GGA-PBEsol gives a sheet of Sc2SbAsSe3Te3 (remark: doubtful) an ionization potential of 5.08 eV. MEAM (force field) predicts that 14H-silicon carbide (-3.6% biaxial strain in the (0001) plane) has a volume of 9.8 Å³ per atom. Measurements on unstrained SiC (P3m1) find a volume of 10.35 Å³/atom (diffraction). BLYP predicts that Cu6SnSb (Pmm2) (remark: doubtful: it relaxed to a cell whose proportions differ from the given one's by over 8%) has a volume of 16.1 Å³ per atom. SevenNet-0 (machine-learned potential) predicts that Pb2NbSnO6 (P4/mmm) has a volume of 14.1 Å³ per atom. GGA-PBEsol gives HfMoFe2Sb2 (R3m) (+0.5% biaxial strain in the (0001) plane) an energy relative to the unstrained cell of 0.659 meV/atom and a mean in-plane stress, positive in tension of 1.360 GPa. MACE-MPA-0 (machine-learned potential) gives HgZnSeTe (R3m) (on the lattice of CdZnSeTe) (remark: without LO-TO splitting) a highest zone-center phonon frequency of 186 cm⁻¹. GGA-PBE gives BaTiO3 (barium titanate) (Pm-3m) (on the lattice of BaTaO3) a bulk modulus of 117 GPa. When unstrained BaTiO3 (cubic perovskite, Pm-3m) is measured, the bulk modulus is 200 GPa. LDA predicts that PtCoAl2 (Fm-3m) has a largest spin moment on one atom of 0.599 μB. SCAN predicts that a sheet of Bi2Te2Se (+0.8% biaxial strain in its plane) has an electron affinity of 4.64 eV. MACE-MPA-0 (machine-learned potential) predicts that YLuTa2O8 (P2) (+3% uniaxial strain along [100]) has a volume of 12.6 Å³ per atom. PBE0 predicts that SnSi2Ge3 (I-4m2) (+1.5% biaxial strain in the (001) plane) has a computed smallest direct gap of 1.230 eV. GGA-PBE gives Sn2Ge3Te5 (C2/m) (+1.2% shear strain between [100] and [010]) a computed band gap of 0.15 eV. PBE+U gives Ag2MnNiO4 (C2/c) a largest spin moment on one atom of 3.910 μB. revPBE gives CdMn2O4 (cadmium manganite) (Fddd) (remark: doubtful: it includes the strain energy of another functional's geometry) a formation energy of -1.43 eV per atom. GGA-PBEsol gives Pb2SeTe (P4/mmm) a volume of 31.1 Å³ per atom. PBE+D3(BJ) gives trigonal tellurium (-2.25% biaxial strain in the (0001) plane) (remark: without LO-TO splitting) a highest zone-center phonon frequency of 125 cm⁻¹. Experimentally, unstrained Te (P3221) has a highest zone-centre phonon of 142 cm⁻¹ (Raman). PET-OMAD-S (machine-learned potential) predicts that V2WP3 (P-62c) has a lowest optical phonon at the zone centre (negative if imaginary) of 159.5 cm⁻¹. SevenNet-l3i5 (machine-learned potential) gives Co2Ni3Si10 (R-3m) (+1.6% biaxial strain in the (0001) plane, other dimensions held) an energy relative to the unstrained cell of 6.966 meV/atom and a mean in-plane stress, positive in tension of 5.059 GPa. PET-OMAD-S (machine-learned potential) gives SnSi7 (P-43m) (-1% biaxial strain in the (001) plane) a lowest optical phonon at the zone centre (negative if imaginary) of 79.51 cm⁻¹. GGA-PBEsol predicts that NaAg2BiTe4 (I-42m) has a formation energy of -0.09 eV per atom. SCAN predicts that spinel tin nitride (Fd-3m) has a volume of 13.2 Å³ per atom. GGA-PBEsol gives RhCuAl4 (P4/mmm) a volume of 16.4 Å³ per atom. r²SCAN gives RuNiSi (F-43m) a formation energy of 0.04 eV per atom. revTPSS predicts that YBi2O4Cl (P4/mmm) (+1.5% uniaxial strain along [001]) has a volume of 16.8 Å³ per atom. Measurements on unstrained YBi2O4Cl (P4/mmm) find a volume of 16.46 Å³/atom (diffraction). r²SCAN gives B2AlSb3 (C2221) a transverse speed of sound in a polycrystal of 3.329 km/s and an elastic Debye temperature of 393.1 K. LDA predicts that Al6PAs3Sb2 (Pmm2) (-1.2% uniaxial strain along [010]) has a lattice constant a of 4.040 Å, a lattice constant b of 4.090 Å, a lattice constant c of 17.35 Å, a density of 3.831 g/cm³, a mean distance to the nearest neighbour of 2.477 Å and a shortest distance from Al to its first shell of neighbours of 2.397 Å. HSEsol predicts that a sheet of InGaS2 (remark: doubtful) has an electron affinity of 4.17 eV. GGA-PBE gives Nb4CN3 (Pmm2) (remark: doubtful: it includes the strain energy of another functional's geometry) an energy relative to the Fmm2 order of -0.906 meV/atom. GGA-PBEsol gives TaW2Mo (F-43m) a lattice constant a of 6.348 Å, a density of 16.74 g/cm³ and a mean distance to the nearest neighbour of 2.749 Å. rigid-ion Morse (force field) predicts that Mg2ZnO3 (C2/m) (C2/m order with 50% unlike pairs) has a volume of 9.4 Å³ per atom. GGA-PBEsol predicts that InGa5N4As2 (Cm) (+3% uniaxial strain along [010]) has a lattice constant a of 12.92 Å, a lattice constant b of 3.602 Å, a lattice constant c of 8.287 Å, a density of 5.998 g/cm³, a mean distance to the nearest neighbour of 2.061 Å and a shortest distance from Ga to its first shell of neighbours of 1.932 Å. GGA-PBEsol predicts that HfTaN2 (P-6m2) has a density of states within about 0.2 eV of the Fermi level of 0.453 states/eV per atom and a mean Fermi velocity of 3.718 10⁵ m/s.